| compound | space group | theory | cell volume per atom [Å^3/atom] | lab value |
|---|---|---|---|---|
| α-quartz GeO2 | P3221 | rigid-ion Morse (force field) | 16.6 | volume = 13.54 Å³/atom (298 K, diffraction) |